Calculated properties

We ran r²SCAN+U on NaV2O5 (Pmmn, #59) and found that its largest local moment is 0.39 μ_B, its Js is 0.00 T and its E(lowest non-FM order) − E(FM) is -8 meV per magnetic atom.

When Ti4CoPd (P4/mmm, #123) is calculated with r²SCAN+rVV10 (remark: the magnetic order is undecided), the largest local moment is 1.24 μ_B, the Js is 0.07 T, the absolute DOS spin polarization at EF is 5 % and the E(lowest non-FM order) − E(FM) is 0.0 meV per magnetic atom.

When YNbGe (P4/nmm, #129) is calculated with r²SCAN+rVV10, the largest local moment is 0.22 μ_B, the Js is 0.13 T, the absolute DOS spin polarization at EF is 38 % and the E(lowest non-FM order) − E(FM) is 8 meV per magnetic atom.

When InV2O5 (Cmcm) is calculated with r²SCAN+U (remark: the magnetic order is undecided), the largest local moment is 1.17 μ_B, the Js is 0.36 T, the absolute DOS spin polarization at EF is 100 % and the E(lowest non-FM order) − E(FM) is 2 meV per magnetic atom.

When AgPb16Zr12Ti3O48 (P1, #1) is calculated with r2SCAN (remark: the magnetic order is undecided), the largest local moment is 0.44 μ_B, the Js is 0.01 T and the E(lowest non-FM order) − E(FM) is 0.0 meV per magnetic atom.

When Ba2Ru3O8 (C2/m) is calculated with r2SCAN, the largest local moment is 1.01 μ_B and the Js is 0.00 T.

We ran HSE06 on BaV4O9 (P2/c, #13) (remark: the magnetic order is undecided) and found that its largest local moment is 0.76 μ_B and its Js is 0.00 T.

When Fe3Co4Si (I4/mmm) is calculated with r2SCAN, the largest local moment is 3.13 μ_B, the Js is 2.04 T, the absolute DOS spin polarization at EF is 27 % and the E(lowest non-FM order) − E(FM) is 201 meV per magnetic atom.

We ran r2SCAN on Lu12Ta3ReO28 (C2) (remark: the magnetic order is undecided) and found that its largest local moment is 0.84 μ_B, its Js is 0.04 T and its E(lowest non-FM order) − E(FM) is -1 meV per magnetic atom.

When Sr7MgW16O48 (C2/m, #12) is calculated with r²SCAN+U, the largest local moment is 0.44 μ_B, the Js is 0.00 T and the E(lowest non-FM order) − E(FM) is -2 meV per magnetic atom.

When CrFe3 (Pm-3m, #221) is calculated with r2SCAN, the largest local moment is 3.02 μ_B, the Js is 0.94 T and the absolute DOS spin polarization at EF is 91 %.

We ran r2SCAN on Fe4Ni3 (P-1) and found that its largest local moment is 2.93 μ_B, its Js is 1.98 T, its absolute DOS spin polarization at EF is 60 % and its E(lowest non-FM order) − E(FM) is 52 meV per magnetic atom.

When Ag8Cu8Hg7NiGe8S32 (C2) is calculated with r2SCAN, the largest local moment is 1.32 μ_B, the Js is 0.00 T and the E(lowest non-FM order) − E(FM) is -1 meV per magnetic atom.

We ran r2SCAN on TiV2Se4 (C2/m, #12) and found that its largest local moment is 2.10 μ_B, its Js is 0.00 T and its E(lowest non-FM order) − E(FM) is -87 meV per magnetic atom.

We ran r2SCAN on orthorhombic perovskite CuSeO3 and found that its largest local moment is 0.66 μ_B, its Js is 0.20 T and its E(lowest non-FM order) − E(FM) is 5 meV per magnetic atom. Experiment gives it a saturation moment per atom of 0.14 μB (powder, magnetometry). Experiment gives CuSeO3 (P21/c) an ordered moment of 0.73 μB (for Cu, the larger of two copper sites' moments, at 1.5 K, by neutron diffraction, on a powder and a single crystal).

When Mn5Fe (Cmmm, #65) is calculated with r2SCAN (remark: the magnetic order is undecided), the largest local moment is 3.66 μ_B, the Js is 0.00 T, the absolute DOS spin polarization at EF is 0.00 % and the E(lowest non-FM order) − E(FM) is -175 meV per magnetic atom.

When ZrMnAs (Pnma) is calculated with r²SCAN+rVV10, the largest local moment is 3.12 μ_B, the Js is 0.00 T, the absolute DOS spin polarization at EF is 0.00 % and the E(lowest non-FM order) − E(FM) is -23 meV per magnetic atom.

We ran r²SCAN+U on CeMoF6 (Fm-3m, #225) (remark: the magnetic order is undecided) and found that its largest local moment is 1.76 μ_B, its Js is 0.00 T and its E(lowest non-FM order) − E(FM) is -1 meV per magnetic atom.

When Li3CoMn2O6 (C2) is calculated with r²SCAN+U, the largest local moment is 3.34 μ_B, the Js is 0.00 T and the E(lowest non-FM order) − E(FM) is -8 meV per magnetic atom.

We ran r²SCAN0 on Sr16Si7O29(NO3) (P1) (remark: the magnetic order is undecided) and found that its largest local moment is 0.33 μ_B and its Js is 0.02 T.

We ran r2SCAN on NiRh2S4 (Fd-3m) and found that its largest local moment is 0.54 μ_B, its Js is 0.00 T, its absolute DOS spin polarization at EF is 0.00 % and its E(lowest non-FM order) − E(FM) is -5 meV per magnetic atom.

When MnNiSi (Pnma, #62) is calculated with r²SCAN+rVV10, the largest local moment is 3.12 μ_B, the Js is 0.99 T, the absolute DOS spin polarization at EF is 1 % and the E(lowest non-FM order) − E(FM) is 58 meV per magnetic atom. Experiment gives it a net moment of 0.873 μB/atom.

We ran r2SCAN on In12V3WO28 (Imm2) (remark: the magnetic order is undecided) and found that its largest local moment is 0.47 μ_B, its Js is 0.02 T and its E(lowest non-FM order) − E(FM) is 0.0 meV per magnetic atom.

We ran r²SCAN+U on Y2VSbO7 (Imma, #74) (remark: the magnetic order is undecided) and found that its largest local moment is 1.56 μ_B, its Js is 0.17 T and its E(lowest non-FM order) − E(FM) is 0.0 meV per magnetic atom.

We ran r2SCAN on Sc17Ir6ReO36 (P1, #1) (remark: the magnetic order is undecided) and found that its largest local moment is 0.96 μ_B, its Js is 0.03 T and its E(lowest non-FM order) − E(FM) is 0.0 meV per magnetic atom.

We ran r²SCAN+U on MgFeGaO4 (Imma, #74) and found that its largest local moment is 4.03 μ_B, its Js is 0.00 T and its E(lowest non-FM order) − E(FM) is -10 meV per magnetic atom.

We ran r2SCAN on CeNi3In6 (Pmmn) (remark: the magnetic order is undecided) and found that its largest local moment is 1.04 μ_B, its Js is 0.00 T, its absolute DOS spin polarization at EF is 0.00 % and its E(lowest non-FM order) − E(FM) is -1 meV per magnetic atom.

When LuCoIn4Sn (P4/mmm, #123) is calculated with r²SCAN+rVV10, the largest local moment is 0.91 μ_B, the Js is 0.00 T, the absolute DOS spin polarization at EF is 0.00 % and the E(lowest non-FM order) − E(FM) is -13 meV per magnetic atom.

We ran r²SCAN+rVV10 on Ag2ZrF7 (C2/c, #15) (remark: the magnetic order is undecided) and found that its largest local moment is 0.32 μ_B, its Js is 0.10 T and its E(lowest non-FM order) − E(FM) is 0.0 meV per magnetic atom.

We ran r2SCAN on VSi15N32 (R-3) (remark: the magnetic order is undecided) and found that its largest local moment is 0.82 μ_B, its Js is 0.03 T and its E(lowest non-FM order) − E(FM) is 0.0 meV per magnetic atom.

When Ti4NiC2 (I4/mmm, #139) is calculated with r2SCAN, the largest local moment is 0.79 μ_B, the Js is 0.00 T, the absolute DOS spin polarization at EF is 0.00 % and the E(lowest non-FM order) − E(FM) is -15 meV per magnetic atom.

We ran r2SCAN on Mn6Zn2CN (P4/mmm, #123) (remark: the magnetic order is undecided) and found that its largest local moment is 3.29 μ_B, its Js is 0.54 T, its absolute DOS spin polarization at EF is 16 % and its E(lowest non-FM order) − E(FM) is -18 meV per magnetic atom.